First-principles data

Compound; Space group; Case; Theory; Remark; Result; experimental value
Cs3RbClI3; R-3m; -; MACE-MPA-0 (machine-learned potential); -; K0 11 GPa; -
TaW4Nb3; Cmmm; +6.75% shear strain between [001] and [010]; AM05; -; "N(E) within ~0.2 eV of EF 0.662 states/eV per atom; elastic strain energy 26.81 meV atom⁻¹; σ_shear 7.600 GPa"; -
cubic perovskite SrCoO3; -; biaxial ε∥ = -1%, (001) plane; MACE-MPA-0 (machine-learned potential); -; average volume per atom 12 Å3/atom; unstrained SrCoO3 (Pm-3m): volume = 11.23 Å³/atom (diffraction)
Li3Cd; Fm-3m; -; GGA-PBEsol; -; lowest zone-center optical phonon frequency (negative if imaginary) 181.1 cm^-1; -
NbW3SSe7; P3m1; -; DFT-LDA; doubtful; N(E) within ~0.4 eV of EF 0.216 states/eV per atom; -
TaO2; Fm-3m; at p = 6 GPa; r²SCAN; doubtful: it includes the strain energy of another functional's geometry; enthalpy referenced to the rutile-type (P4₂/mnm) polymorph 237.2 meV atom⁻¹; -
Al4As3Sb; Cm; biaxial ε∥ = +1%, (010) plane; SevenNet-l3i5+D3(BJ) (machine-learned potential); -; "elastic strain energy 1.787 meV atom⁻¹; ⟨σ∥⟩ (tension positive) 1.164 GPa"; -
Ir6Li6Zn2SnGe; Fmm2; -; PET-OMat-S (machine-learned potential); -; average volume per atom 14 Å3/atom; -
SnHf2SiO8; Immm; -; HSE06@PBE; -; computed band gap 3.9 eV; -
IrNi3Sn4; R3m; -; GGA-PBE; -; average volume per atom 17 Å3/atom; -
chalcopyrite MgSiP2; I-42d; +0.8% strain applied along the [001] axis; GGA-PBEsol; -; "lattice parameter along the a axis 5.718 Å; length of lattice vector c 10.16 Å; volumetric mass density 2.287 g/cm^3; nearest-neighbor distance averaged over all atoms 2.323 Å; distance from phosphorus to the closest atom in its first coordination shell 2.250 Å; longest P–neighbour distance in the first coordination sphere 2.250 Å"; unstrained MgSiP2 (chalcopyrite, I-42d): a = 5.718 Å (298 K), density = 2.29 g/cm³ (from lattice constants)
CrSi2; P6422; -0.75% biaxial strain in the (0001) plane; GGA-PBE; -; average volume per atom 12 Å3/atom; unstrained CrSi2 (P6422): volume = 12.02 Å³/atom (diffraction)
HfMo2; Fd-3m; -; SevenNet-l3i5 (machine-learned potential); -; lowest zone-center optical phonon frequency (negative if imaginary) 103.0 cm^-1; -
B2 RuAl; Pm-3m; -; GGA-PBEsol; -; K0 219 GPa; bulk modulus = 208 GPa
Heusler LuCu2In; Fm-3m; -; PET-OMat-S (machine-learned potential); -; E_f -0.3 eV atom⁻¹; -
GeSiO4; P2_1; biaxial ε∥ = -1.2%, (100) plane; PBE+D3; -; average electron effective mass 0.60 m_e; -
wurtzite MgSe; P63mc; +4.5% biaxial strain in the (11-20) plane; r²SCAN; -; computed band gap 2.8 eV; unstrained MgSe (zinc blende, F-43m): band gap = 4.05 eV (300 K)
Mg3Zn3S5Se; P3m1; lattice fixed to that of Cd3Zn3S5Se; GGA-PBEsol; -; "nearest-neighbor distance averaged over all atoms 2.399 Å; average distance from the Mg site to its 4 nearest neighbors 2.476 Å"; -
MoSeTe; P6_3mc; biaxial ε∥ = +0.5%, (0001) plane; PET-OMat-S+D3(BJ) (machine-learned potential); -; average volume per atom 22 Å3/atom; -
2H-SnS2; P-3m1; (0001) biaxial strain, ε∥ = +1.6%, ε⊥ = 0; PET-OMAD-S+D3(BJ) (machine-learned potential); -; "elastic strain energy 5.513 meV atom⁻¹; ⟨σ∥⟩ (tension positive) 2.531 GPa"; -
Sc2YGa3N6; Pm; -; GGA-PBEsol; -; hole effective mass mh* harmonically averaged over directions 0.590 m_e; -
Hg3S2Se; C2; biaxial ε∥ = +2%, (001) plane; HSE06@PBE; -; computed lowest direct bandgap 1.709 eV; -
AgCu2Au; P3m1; +2.4% biaxial strain in the (10-10) plane, other dimensions held; GGA-PBEsol; -; "nearest-neighbor distance averaged over all atoms 2.629 Å; distance from silver to the closest atom in its first coordination shell 2.743 Å; longest Ag–neighbour distance in the first coordination sphere 3.019 Å"; -
BiSbSe3; -; sheet, -1% biaxial strain in its plane; PET-MAD-S 1.6 (machine-learned potential); -; lowest zone-center optical phonon frequency (negative if imaginary) 41.73 cm^-1; -